r2SCAN meta-GGA run on PbNb₂O₆ (lead metaniobate) [C2/c] finished: electronic part of the relative permittivity (εel) = 5.72, frequency of the lowest Γ-point optical mode = 55 cm^-1, highest zone-centre vibrational frequency including the LO shift = 886 cm^-1
r2SCAN+rVV10 run on ScO(OH) [Pmn21] finished: cell volume per atom = 9.4 Å^3/atom
a learned potential, harmonic, on a structure that the potential relaxed and DFT didn't run on MoGeSi [P4/nmm], element: Ge finished: frequency of the softest zone-centre optic mode with a machine-learning interatomic potential (negative when imaginary) = 140 cm^-1, ω_max(Γ) (MLIP, no LO-TO splitting) = 490 cm^-1, lowest cell-doubling zone-boundary phonon frequency (MLIP, imaginary modes shown as negative) = 88 cm^-1, wavenumber of the largest imaginary mode from a machine-learned force field (written as negative, 0 if absent) = 0 cm^-1, upper limit of the phonon spectrum predicted by an ML potential = 548 cm^-1, first moment of the normalised phonon DOS from a machine-learned potential = 261 cm^-1
r2SCAN+rVV10, from the optical spectrum run on Ca₄Hf₅N₈ [P-3m1] finished: conduction-electron plasma energy = 3.56 eV
HSE06 hybrid DFT run on CsCu₂SCl [R-3m] finished: total magnetic moment per atom = 0.00 μ_B/atom
a learned potential, harmonic, on a structure that the potential relaxed and DFT didn't run on SrCu₄P₃ [P4/mmm] finished: frequency of the softest zone-centre optic mode with a machine-learning interatomic potential (negative when imaginary) = 64 cm^-1, ω_max(Γ) (MLIP, no LO-TO splitting) = 382 cm^-1, lowest cell-doubling zone-boundary phonon frequency (MLIP, imaginary modes shown as negative) = 46 cm^-1, wavenumber of the largest imaginary mode from a machine-learned force field (written as negative, 0 if absent) = 0 cm^-1, upper limit of the phonon spectrum predicted by an ML potential = 399 cm^-1, first moment of the normalised phonon DOS from a machine-learned potential = 181 cm^-1
GGA-PBE run on RhAsO [Pmn21], element: As finished: Vzz(As) = 20.55 10²¹ V/m², arsenic quadrupole asymmetry parameter = 0.48, ⁷⁵As quadrupole coupling constant = 154.6 MHz, ν_NQR(⁷⁵As) = 80.2 MHz
r2SCAN meta-GGA run on ZrSi [Fm-3m] finished: cell volume per atom = 19.7 Å^3/atom [experiment: ZrSi (Cmcm): volume 17.49 Å³/atom (diffraction)]
r2SCAN meta-GGA run on CrMn₂P₁₂ [C2/c] finished: cell volume per atom = 14.1 Å^3/atom
r2SCAN, of the electrons alone, at long wavelengths run on LiV2ReO9 [P2] finished: index of refraction = 1.889, double refraction = 0.317
derived from HSE06 and from r2SCAN's bands fitted to HSE06's (with spin-orbit coupling) run on PdPtSBr₂ [Cm], temperature: 300, bands: hse06, carriers: electrons, doping: 19 finished: computed band-gap energy (incl. SOC) = 1.56 eV
r2SCAN meta-GGA run on LaTc₃Si₂ [P6/mmm] (remark: the magnetic order is undecided) finished: total magnetic moment per atom = 0.33 μ_B/atom
r2SCAN+rVV10 run on Tl3SeCl [Cmcm] finished: crystallographic density Dx = 7.48 g/cm^3, energy above the lowest-energy combination of other phases = 117 meV per atom, atomization energy per atom = 2.85 eV/atom
Boltzmann equation in PET-MAD, on a structure that the potential relaxed and DFT didn't run on La₂O₂Se (lanthanum oxyselenide) [P-3m1], temperature: 300 finished: MLIP-BTE fraction of phonon thermal conductivity arising from intermode tunneling at 300 K = 1 %, four-phonon scattering fraction for heat-carrying phonons at 300 K (BTE, MLIP) = 6 %, cutoff MFP giving half of the total lattice thermal conductivity at 300 K by the BTE with a machine-learned force field = 34.4 nm
GGA-PBEsol run on zuktamrurite (iron diphosphide) finished: total magnetic moment per atom = 0.00 μ_B/atom
r2SCAN+rVV10 run on CsCaLuF₆ [F-43m] finished: heat of formation = -4.02 eV/atom
r2SCAN meta-GGA run on RbZr₂(AsO₄)₃ [R-3c] finished: total magnetic moment per atom = 0.00 μ_B/atom
r2SCAN meta-GGA run on Ba(N3)Br [P4/nmm] finished: crystallographic density Dx = 3.96 g/cm^3, atomization energy per atom = 4.48 eV/atom
r2SCAN+rVV10 run on TaNi₂TeSe [Pnma] finished: free-carrier plasma frequency along the direction where it is highest = 3.46 eV, mean in-plane plasma energy ħω_p = 3.42 eV
r2SCAN meta-GGA run on Be₄BC [P4/mmm] finished: total magnetic moment per atom = 0.00 μ_B/atom
r2SCAN meta-GGA run on Pd₃Be [I-42m] finished: root mean square Fermi velocity = 4.32 10⁵ m/s
r2SCAN+rVV10 run on Y₃Si₃F₂ [Cmcm] finished: total magnetic moment per atom = 0.00 μ_B/atom
GGA-PBEsol run on LiAgAu₂ [P4/mmm], wavelength: 633, thickness: 10 finished: minimum plasma energy over polarizations = 6.75 eV, middle principal plasma frequency normalised by the highest = 1, 633 nm reflectivity = 85 %, plasmonic figure of merit −ε′/ε″ at 633 nm = 3.02, L* value = 86, a* value = 10
r2SCAN+rVV10 run on LiCaBi₂I [P4/nmm] finished: cell volume per atom = 29.0 Å^3/atom
r2SCAN meta-GGA run on RbVNF3 [P4mm] finished: computed VBM–CBM gap = 1.11 eV
r2SCAN meta-GGA run on NaPH₂ (sodium dihydrogen phosphide) [Imm2] finished: cell volume per atom = 15.4 Å^3/atom
r2SCAN+rVV10 run on CaHg2TiCl6 [Fm-3m] finished: computed VBM–CBM gap = 0.49 eV
r2SCAN meta-GGA run on trirutile zinc antimonate finished: electronic part of the relative permittivity at the r²SCAN level = 4.21
r2SCAN meta-GGA run on tetragonal La-1111 finished: cell volume per atom = 18.3 Å^3/atom [experiment: volume 17.79 Å³/atom (diffraction)]
r2SCAN meta-GGA run on SrCa7Pd2 [P4mm] finished: crystallographic density Dx = 2.57 g/cm^3, energy above the lowest-energy combination of other phases = 33 meV per atom, atomization energy per atom = 2.76 eV/atom, density of states at the Fermi level = 0.69 per eV per atom
GGA-PBE run on RhSn₂ [I4/mcm], compare: structure finished: PBE-optimized volume = 20.25 Å^3/atom, energy of formation calculated with the PBE functional = -0.383 eV/atom [experiment: volume 19.37 Å³/atom (diffraction)]
HSE06 hybrid DFT run on InF₃ (indium fluoride) [R-3c] finished: heat of formation = -2.66 eV/atom [experiment: formation enthalpy -1189 kJ/mol]